First-principles data

crystal & space group & method & remark & result & lab value \\
\hline
Sc$_2$ZrZn & P4/mmm & SevenNet-l3i5 (machine-learned potential) & - & shear modulus (Hill average) 22.91 GPa; Young's modulus (Hill average) 61.34 GPa; elastic constant C11 94.33 GPa; elastic constant C12 42.43 GPa; elastic constant C13 53.57 GPa; elastic constant C33 83.03 GPa & - \\
BaO & F$\bar{4}$3m & MACE-MPA-0 (machine-learned potential) & - & shear modulus (Hill average) 10.35 GPa; Young's modulus (Hill average) 29.06 GPa; elastic constant C11 56.48 GPa; elastic constant C12 47.62 GPa; elastic constant C44 18.05 GPa; Poisson's ratio (Hill average) 0.404 & BaO (Fm-3m): shear modulus = 36.7 GPa, Poisson's ratio = 0.297 (isotropic average of measured elastic constants) \\
Cs2GeF2Cl4 & I4/mmm & PET-MAD-S 1.6 (machine-learned potential) & - & shear modulus (Hill average) 6.35 GPa; Young's modulus (Hill average) 16.24 GPa; elastic constant C11 19.81 GPa; elastic constant C12 4.51 GPa; elastic constant C13 9.32 GPa; elastic constant C33 27.89 GPa & - \\
InGa$_2$PSb$_2$ & Cm & PET-OMAD-S (machine-learned potential) & - & shear modulus (Hill average) 25.52 GPa; Young's modulus (Hill average) 65.87 GPa; Poisson's ratio (Hill average) 0.291; Vickers hardness (empirical estimate) 3.853 GPa; longitudinal speed of sound in a polycrystal 4.005 km/s; transverse speed of sound in a polycrystal 2.175 km/s & - \\
PbTi2SnO6 & Amm2 & N12 & - & shear modulus (Hill average) 41.84 GPa; Young's modulus (Hill average) 104.7 GPa; Poisson's ratio (Hill average) 0.251; longitudinal speed of sound in a polycrystal 4.425 km/s; transverse speed of sound in a polycrystal 2.551 km/s; elastic Debye temperature 355.3 K & - \\
GaIn$_3$SbP$_2$As & Cm & MACE-MPA-0+D3(BJ) (machine-learned potential) & - & shear modulus (Hill average) 23.91 GPa; Young's modulus (Hill average) 63.40 GPa; highest zone-centre vibration of the computed cell 324.2 cm⁻¹; energy of mixing from GaIn3P3As and GaIn3Sb3As in the Pm structure 21.55 meV/atom; Poisson's ratio (Hill average) 0.326; Vickers hardness (empirical estimate) 3.611 GPa & - \\
BaPtGa & P4/nmm & SevenNet-l3i5 (machine-learned potential) & - & shear modulus (Hill average) 12.36 GPa; Young's modulus (Hill average) 34.58 GPa; elastic constant C11 76.50 GPa; elastic constant C12 38.30 GPa; elastic constant C13 52.81 GPa; elastic constant C33 79.89 GPa & - \\
Nb$_4$CoIr$_3$Pb$_4$ & P$\bar{4}$3m & SevenNet-0 (machine-learned potential) & - & shear modulus (Hill average) 18.21 GPa; Young's modulus (Hill average) 52.36 GPa; highest zone-centre vibration of the computed cell 182.6 cm⁻¹; energy of mixing from NbIrPb and NbCoPb in the F-43m structure 8.647 meV/atom; Poisson's ratio (Hill average) 0.438; longitudinal speed of sound in a polycrystal 3.655 km/s & - \\
Al$_2$Si$_2$O$_7$ & P2$_1$/c & SevenNet-l3i5 (machine-learned potential) & - & shear modulus (Hill average) 77.24 GPa; Young's modulus (Hill average) 193.6 GPa; Poisson's ratio (Hill average) 0.253; longitudinal speed of sound in a polycrystal 8.654 km/s; transverse speed of sound in a polycrystal 4.974 km/s; elastic Debye temperature 745.4 K & - \\
Ag$_2$Hg$_6$BiSbO$_{12}$ & R$\bar{3}$ & SevenNet-l3i5+D3(BJ) (machine-learned potential) & - & shear modulus (Hill average) 20.01 GPa; Young's modulus (Hill average) 53.44 GPa; highest zone-centre vibration of the computed cell 616.3 cm⁻¹; Poisson's ratio (Hill average) 0.336; longitudinal speed of sound in a polycrystal 2.965 km/s; transverse speed of sound in a polycrystal 1.474 km/s & - \\
K$_2$HfZrO$_6$ & Cm & DFT-PBEsol & - & shear modulus (Hill average) 45.05 GPa; Young's modulus (Hill average) 118.6 GPa; highest zone-centre vibration of the computed cell 961.4 cm⁻¹; energy of mixing from KHfO3 and KZrO3 in the C2/m structure -0.054 meV/atom; Poisson's ratio (Hill average) 0.316; longitudinal speed of sound in a polycrystal 5.673 km/s & - \\
Hf$_2$Zr$_3$TiIn$_2$ & Fmmm & PET-OMat-S (machine-learned potential) & - & shear modulus (Hill average) 46.50 GPa; Young's modulus (Hill average) 118.9 GPa; highest zone-centre vibration of the computed cell 189.6 cm⁻¹; energy of mixing from HfTi2In and HfZr2In in the P4/mmm structure 15.10 meV/atom; Poisson's ratio (Hill average) 0.278; longitudinal speed of sound in a polycrystal 4.151 km/s & - \\
IrCo$_4$ & I4/m & PET-OMat-S (machine-learned potential) & - & shear modulus (Hill average) 96.53 GPa; Young's modulus (Hill average) 234.0 GPa; elastic constant C11 242.9 GPa; elastic constant C12 71.57 GPa; elastic constant C13 96.44 GPa; elastic constant C33 204.4 GPa & - \\
SrCa$_2$PdAl$_3$Ge$_2$ & Amm2 & MACE-MPA-0 (machine-learned potential) & - & shear modulus (Hill average) 34.20 GPa; Young's modulus (Hill average) 85.12 GPa; highest zone-centre vibration of the computed cell 264.2 cm⁻¹; energy of mixing from Ca3PdAl3Ge2 and Sr3PdAl3Ge2 in the P-62m structure 5.292 meV/atom; Poisson's ratio (Hill average) 0.244; longitudinal speed of sound in a polycrystal 4.881 km/s & - \\
La$_2$C$_2$N$_4$ClF & Pm & optPBE-vdW & - & shear modulus (Hill average) 31.83 GPa; Young's modulus (Hill average) 83.70 GPa; highest zone-centre vibration of the computed cell 2041 cm⁻¹; Poisson's ratio (Hill average) 0.315; longitudinal speed of sound in a polycrystal 5.172 km/s; transverse speed of sound in a polycrystal 2.688 km/s & - \\
KMnCl$_3$ & P4/mbm & PET-OMat-S (machine-learned potential) & not the ground state & shear modulus (Hill average) 14.48 GPa; Young's modulus (Hill average) 37.78 GPa; elastic constant C11 46.47 GPa; elastic constant C12 20.38 GPa; elastic constant C13 25.95 GPa; elastic constant C33 55.28 GPa & - \\
Ta3W4Cr & P4/mmm & PET-OMat-S (machine-learned potential) & - & shear modulus (Hill average) 79.74 GPa; Young's modulus (Hill average) 216.1 GPa; elastic constant C11 378.2 GPa; elastic constant C12 186.0 GPa; elastic constant C13 183.8 GPa; elastic constant C33 368.6 GPa & - \\
CaPbSn$_2$S$_4$ & Imma & MACE-MPA-0 (machine-learned potential) & - & shear modulus (Hill average) 25.25 GPa; Young's modulus (Hill average) 65.82 GPa; highest zone-centre vibration of the computed cell 243.7 cm⁻¹; Poisson's ratio (Hill average) 0.303; longitudinal speed of sound in a polycrystal 4.243 km/s; transverse speed of sound in a polycrystal 2.256 km/s & - \\
Ca2ZnNBi & P21/m & DFT (r2SCAN) & - & shear modulus (Hill average) 32.03 GPa; Young's modulus (Hill average) 79.67 GPa; Poisson's ratio (Hill average) 0.243; longitudinal speed of sound in a polycrystal 4.180 km/s; transverse speed of sound in a polycrystal 2.434 km/s; elastic Debye temperature 284.2 K & - \\
La$_2$RuZn$_4$ & P4/nmm & PET-OMat-S (machine-learned potential) & - & shear modulus (Hill average) 34.98 GPa; Young's modulus (Hill average) 90.71 GPa; elastic constant C11 115.3 GPa; elastic constant C12 54.88 GPa; elastic constant C13 50.77 GPa; elastic constant C33 125.0 GPa & - \\
ZnCdSe$_4$ & P2$_1$/c & MACE-MPA-0 (machine-learned potential) & - & shear modulus (Hill average) 19.38 GPa; Young's modulus (Hill average) 51.80 GPa; highest zone-centre vibration of the computed cell 249.3 cm⁻¹; energy of mixing from CdSe2 and ZnSe2 in the Pa-3 structure 5.563 meV/atom; Poisson's ratio (Hill average) 0.337; longitudinal speed of sound in a polycrystal 3.701 km/s & - \\
Hg$_2$Zn$_3$Cd$_5$S$_4$Se$_6$ & Cm & Stillinger-Weber (force field) & - & shear modulus (Hill average) 29.94 GPa; Young's modulus (Hill average) 77.50 GPa; highest zone-centre vibration of the computed cell 418.5 cm⁻¹; energy of mixing from HgZn4S2Se3 and HgCd4S2Se3 in the R3m structure 7.892 meV/atom; Poisson's ratio (Hill average) 0.294; longitudinal speed of sound in a polycrystal 4.189 km/s & - \\
Pt$_5$PdCo$_6$ & Immm & PET-OMat-S (machine-learned potential) & - & shear modulus (Hill average) 95.77 GPa; Young's modulus (Hill average) 237.6 GPa; highest zone-centre vibration of the computed cell 233.9 cm⁻¹; Poisson's ratio (Hill average) 0.241; longitudinal speed of sound in a polycrystal 4.351 km/s; transverse speed of sound in a polycrystal 2.543 km/s & - \\
CoSi & R$\bar{3}$m & PET-OMat-S (machine-learned potential) & - & shear modulus (Hill average) 37.05 GPa; Young's modulus (Hill average) 104.7 GPa; elastic constant C11 214.2 GPa; elastic constant C12 193.8 GPa; elastic constant C44 81.03 GPa; Poisson's ratio (Hill average) 0.413 & - \\